Calculated properties

r2SCAN0 predicts that a neutral S vacancy (V_{S}) (5-fold site) in Sr2SiS4 in Ama2 (28-site supercell) has a calculated max. energy gap near EF of 3.883 eV and a calculated HOMO-LUMO gap of 3.883 eV. In the lab, Sr2SiS4 (P21/m) shows an optical gap of 4.35 eV (roughly, the onset of absorption, at an unstated temperature, by diffuse reflectance, on a powder).